First-principles data

PET-MAD-S 1.6 (machine-learned potential) run on Nb3Sn (niobium-tin) (No. 221) finished: atomic volume = 18.8 Å³ per atom [measured: Nb3Sn (Pm-3n): volume = 18.42 Å³/atom (diffraction)]